First-principles data

Q: What does PBEsol give for orthorhombic Sc₂HfN [Immm]?
A: The density is 6.683 g/cm3, the average nearest-neighbor distance is 2.200 Å, the lattice constant a is 3.247 Å, the unit-cell parameter b is 4.364 Å, the unit-cell edge length c is 9.903 Å and the mean Hf-site bond distance (CN = 2) is 2.182 Å.

Q: What does r²SCAN give for LaYCu2 [P4/mmm]?
A: The density is 6.574 g/cm3, the average nearest-neighbor distance is 3.020 Å, the lattice constant a is 3.544 Å, the unit-cell edge length c is 7.139 Å and the mean Cu-site bond distance (CN = 13) is 3.228 Å.

Task: estimate the r²SCAN result for orthorhombic W₃Ir₅ [Amm2].
Answer: density 21.42 g/cm3, average nearest-neighbor distance 2.713 Å, lattice constant a 4.415 Å, unit-cell parameter b 5.510 Å, unit-cell edge length c 9.640 Å and mean W-site bond distance (CN = 12) 2.750 Å

Q: What does rVV10 give for monoclinic AlBiSe₃ [C2/m]?
A: The density is 5.297 g/cm3, the average nearest-neighbor distance is 2.561 Å, the lattice constant a is 15.43 Å, the unit-cell parameter b is 3.748 Å, the unit-cell edge length c is 10.95 Å and the angle between the a and c axes of the conventional cell is 110.6 degrees.

Task: estimate the r²SCAN result for tetragonal ScZrTi₂As₂ [I4mm].
Answer: density 5.957 g/cm3, average nearest-neighbor distance 2.720 Å, lattice constant a 3.789 Å, unit-cell edge length c 14.82 Å and mean As-site bond distance (CN = 9) 2.750 Å

In the lab, unstrained Li2Te (fluorite, Fm-3m) shows a density of 3.39 g/cm³ (X-ray).
Q: What does r²SCAN give for antifluorite Li₂Te [Fm3̄m] (-0.5% biaxial strain in the (001) plane)?
A: The density is 3.426 g/cm3, the average nearest-neighbor distance is 2.813 Å, the shortest Li–neighbor distance in the first coordination shell is 2.813 Å, the maximum distance from Li to its first-shell neighbors is 2.813 Å and the εzz (z normal to the (001) plane) is 0.318 %.

Q: What does PBEsol give for hexagonal YScCS [P6̄m2]?
A: The density is 4.419 g/cm3, the average nearest-neighbor distance is 2.480 Å, the lattice constant a is 3.544 Å, the unit-cell edge length c is 12.30 Å and the mean S-site bond distance (CN = 6) is 2.725 Å.

Task: estimate the r²SCAN result for tetragonal BaGeP₂ [I4̄2d].
Answer: density 4.351 g/cm3, average nearest-neighbor distance 2.563 Å, lattice constant a 7.211 Å, unit-cell edge length c 7.984 Å and mean Ba-site bond distance (CN = 4) 3.241 Å

Task: estimate the r²SCAN result for CsSbSTe [R3m].
Answer: density 5.012 g/cm3, average nearest-neighbor distance 3.055 Å, lattice constant a 4.314 Å, unit-cell edge length c 25.55 Å and mean Sb-site bond distance (CN = 6) 2.960 Å

Task: estimate the rVV10 result for rhombohedral YAuSTe [R3̄m].
Answer: density 6.723 g/cm3, average nearest-neighbor distance 2.743 Å, lattice constant a 4.549 Å, unit-cell edge length c 36.85 Å and mean Y-site bond distance (CN = 4) 2.800 Å

Q: What does r²SCAN give for tetragonal Ni₄SeO₃ [I4̄2m]?
A: The density is 6.441 g/cm3, the average nearest-neighbor distance is 1.926 Å, the lattice constant a is 4.184 Å, the unit-cell edge length c is 10.65 Å, the average distance d_avg from O to the 4 nearest atoms is 1.945 Å and the average distance d_avg from Se to the 4 nearest atoms is 2.145 Å.

In experiments on InCuS2 (P-4m2), a = 3.932, c = 5.498 Å (single crystal, single-crystal X-ray diffraction). In experiments on InCuS2 (chalcopyrite, I-42d), the density is 4.75 g/cm³.
Task: estimate the r²SCAN result for CuAu-ordered InCuS2 [P-4m2].
Answer: density 4.744 g/cm3, average nearest-neighbor distance 2.357 Å, lattice constant a 3.932 Å, unit-cell edge length c 5.489 Å and mean In-site bond distance (CN = 6) 2.962 Å